{"compound": "Bi2S3", "space_group": "R-3c", "system": "+1.6% [0001] uniaxial strain", "method": "SevenNet-0 (machine-learned potential)", "remark": "without LO-TO splitting", "highest phonon wavenumber at q = 0 (without LO–TO splitting) [1/cm]": 293}
{"compound": "cubic F6MgZr", "method": "HISS", "calculated minimum direct energy gap [eV]": 10.34}
{"compound": "AgAl9NbW", "space_group": "Fmm2", "method": "DFT-r2SCAN", "DOS near EF (about ±0.4 eV) [states/eV per atom]": 0.311}
{"compound": "AlC2Ti2V", "space_group": "P63mc", "method": "PET-OMat-S (machine-learned potential)", "elastic stiffness coefficient c44 [GPa]": 125.1, "ν (Hill average)": 0.201, "aggregate compressional wave velocity VP [km/s]": 8.496, "transverse wave speed cT in a polycrystalline solid [km/s]": 5.199, "Debye temperature (elastic) [K]": 743.3}
{"compound": "AcAgHP", "space_group": "P4/nmm", "method": "mBEEF", "average volume per atom [Å3/atom]": 18.9}
{"compound": "ordered In0.25Ga0.25Al0.5P0.5Sb0.5", "space_group": "P2", "system": "+2.4% biaxial strain parallel to (001)", "method": "M06", "calculated band gap [eV]": 1.21}
{"compound": "ordered Ba0.5Ca0.5Te", "space_group": "R3m", "method": "DFT-r2SCAN", "mass per unit volume [g/cm3]": 4.731, "mean nearest-neighbour distance [angstrom]": 3.293, "a-axis lattice constant [angstrom]": 4.654, "lattice constant c [angstrom]": 24.28, "⟨d⟩ from the Ca site to its 6 NNs [angstrom]": 3.238}
{"compound": "CrB2", "space_group": "P63/mmc", "method": "HISS", "average volume per atom [Å3/atom]": 7.4, "expt.": "CrB2 (P6/mmm): volume 7.82 Å³/atom (diffraction)"}
{"compound": "Cd3S4Sr", "space_group": "P4/mmm", "method": "PET-OMAD-S (machine-learned potential)", "remark": "without LO-TO splitting", "highest phonon wavenumber at q = 0 (without LO–TO splitting) [1/cm]": 293}
{"compound": "O8V2W", "space_group": "Cm", "method": "DFT-PBEsol", "total (electronic + ionic) dielectric constant": 58.8}
{"compound": "ordered KInSi0.5Ge1.5O6", "space_group": "P1", "method": "DFT-HSE06", "calculated band gap [eV]": 4.59}
{"compound": "B2Ga3P5", "space_group": "Imm2", "system": "lattice parameters set to Ga3B2As5 values", "method": "revPBE0", "calculated minimum direct energy gap [eV]": 2.565}
{"compound": "Ca4IrLa4Ru", "space_group": "I4/mmm", "method": "mBEEF", "DOS near EF (about ±0.2 eV) [states/eV per atom]": 0.804}
{"compound": "ScIn2AlN4", "space_group": "Amm2", "system": "at 4 GPa", "method": "DFT-PBEsol", "remark": "without LO-TO splitting", "highest phonon wavenumber at q = 0 (without LO–TO splitting) [1/cm]": 662}
{"compound": "SrSi2-type BaSi2", "system": "+1% [001] uniaxial strain", "method": "evGW0@r2SCAN", "remark": "doubtful", "calculated band gap [eV]": 0.30, "expt.": "unstrained BaSi2 (Pnma): band gap 1.3 eV"}
{"compound": "Br2Hf2HgI2", "space_group": "C2/m", "method": "DFT-r2SCAN", "remark": "doubtful", "electron band mass [mₑ]": 0.59}
{"compound": "BeTe3Zn2", "space_group": "Imm2", "method": "DFT-PBEsol", "average volume per atom [Å3/atom]": 25.9}
{"compound": "stannite BeCu2SnSe4", "space_group": "I-42m", "method": "DFT-r2SCAN", "average volume per atom [Å3/atom]": 21.5}
{"compound": "Cu2Ta", "space_group": "Fmmm", "method": "DFT-HSE06", "formation energy from the elements [eV/atom]": 0.16}
{"compound": "As4In7Sb3", "space_group": "R3m", "method": "DFT-r2SCAN", "average volume per atom [Å3/atom]": 31.3}
{"compound": "Au2PdZn2", "space_group": "R-3m", "system": "at p = 1.5 GPa", "method": "DFT-r2SCAN", "remark": "without LO-TO splitting", "highest phonon wavenumber at q = 0 (without LO–TO splitting) [1/cm]": 183}
{"compound": "HgI3SbZn2", "space_group": "Pm", "method": "DFT-HSE06", "electron band mass [mₑ]": 0.15}
{"compound": "ordered Cd0.25Hg0.25Zn0.5S", "space_group": "R3m", "method": "SevenNet-0 (machine-learned potential)", "average volume per atom [Å3/atom]": 23.3}
{"compound": "BaCdOSe", "space_group": "P63mc", "system": "-0.75% biaxial strain parallel to (0001)", "method": "DFT-r2SCAN", "E_strained − E_unstrained [meV per atom]": 0.827, "average in-plane stress (tensile positive) [GPa]": -0.704}
{"compound": "ordered Mg1.5Cd0.5BeTe3", "space_group": "Cm", "method": "DFT-r2SCAN", "mh* (harmonic average over directions) [mₑ]": 0.456, "ω_max(Γ) of the simulation cell [1/cm]": 429.7, "mixing energy relative to Be5CdTe6 and Mg5CdTe6 in the P31m structure [meV per atom]": 40.58}
{"compound": "Pd2TaZn", "space_group": "P4/mmm", "method": "r2SCAN+rVV10", "average volume per atom [Å3/atom]": 14.9}
{"compound": "Al4CuIr2Ni", "space_group": "C222", "method": "r2SCAN-L", "DOS near EF (about ±0.2 eV) [states/eV per atom]": 0.353}
{"compound": "palmierite-type O8Sr3V2", "system": "-2.4% biaxial strain parallel to (0001)", "method": "DFT-r2SCAN", "lattice strain perpendicular to the (0001) planes [%]": 1.567}
{"compound": "HfPtSe2Te2", "space_group": "Pm", "method": "BEEF-vdW", "average volume per atom [Å3/atom]": 28.1}
{"compound": "Al3Pt5", "space_group": "Cmmm", "method": "DFT-HSE06", "average volume per atom [Å3/atom]": 14.5}
{"compound": "Cl4MoOTl", "space_group": "C2", "system": "+0.75% biaxial strain parallel to (100)", "method": "r2SCAN+rVV10", "maximum site-projected spin moment [Bohr magnetons]": 0.466, "E_strained − E_unstrained [meV per atom]": 0.362, "average in-plane stress (tensile positive) [GPa]": 0.324}
{"compound": "ordered BaSn0.5Ge0.5", "space_group": "Amm2", "system": "+0.75% biaxial strain parallel to (001)", "method": "DFT-HSE06", "average volume per atom [Å3/atom]": 36.9}